Task: estimate the PET-OMat-S+D3(BJ) (machine-learned potential) result for HfPtSi [Pnma].
Answer: V/N 16 Å^3/atom
Experiment gives it a volume of 15.91 Å³/atom (diffraction).

Task: estimate the PET-OMat-S (machine-learned potential) result for VPtGeSi [Pm, No. 6] (+3% biaxial strain in the (001) plane).
Answer: V/N 16 Å^3/atom

Task: estimate the MACE-MPA-0 (machine-learned potential) result for AuZnAl [F-43m].
Answer: V/N 19 Å^3/atom

Task: estimate the GGA-PBE result for PtRuGeSi [Pmn21].
Answer: V/N 15 Å^3/atom

Q: What does vdW-DF-cx give for SrLaGaO₄ (strontium lanthanum gallate) [I4mm, No. 107]?
A: The V/N is 13 Å^3/atom.

Q: What does DFT-LDA give for ZnCu [P4/mmm, No. 123]?
A: The V/N is 12 Å^3/atom.
In experiments on ZnCu (Pm-3m), the volume is 12.77 Å³/atom (diffraction).

Q: What does RPBE give for BiMgBaCl [P4/nmm, No. 129] (at 1.5 GPa)?
A: The V/N is 37 Å^3/atom.

Q: What does SevenNet-0 (machine-learned potential) give for YLuSi2O7 [C2]?
A: The V/N is 13 Å^3/atom.

Task: estimate the rev-vdW-DF2 result for SnC (tin carbide) [P6₃/mmc, No. 194].
Answer: V/N 21 Å^3/atom

Q: What does MACE-MPA-0 (machine-learned potential) give for Ge3Si3N8 [C2] (+0.8% uniaxial strain along [001])?
A: The V/N is 11 Å^3/atom.

Q: What does PET-MAD-S 1.6 (machine-learned potential) give for AlIn₂PAs₂ [Imm2, No. 44]?
A: The V/N is 26 Å^3/atom.

Q: What does EAM (force field) give for FeAl₃Co₄ [P4/mmm, No. 123] (+3% biaxial strain in the (100) plane)?
A: The V/N is 13 Å^3/atom.

Task: estimate the r²SCAN result for Ta5WN3 [Cm].
Answer: V/N 13 Å^3/atom

Q: What does RPBE give for MgSiN₂ (magnesium silicon nitride) [P3m1, No. 156] (+1% biaxial strain in the (0001) plane)?
A: The V/N is 11 Å^3/atom.

Q: What does PET-MAD-S 1.6 (machine-learned potential) give for SnHfW₂S₈ [C2/m, No. 12]?
A: The V/N is 22 Å^3/atom.

Q: What does AM05 give for L12 Pt3Zn [Pm-3m]?
A: The V/N is 14 Å^3/atom.
Measurements on it find a volume of 14.75 Å³/atom (diffraction).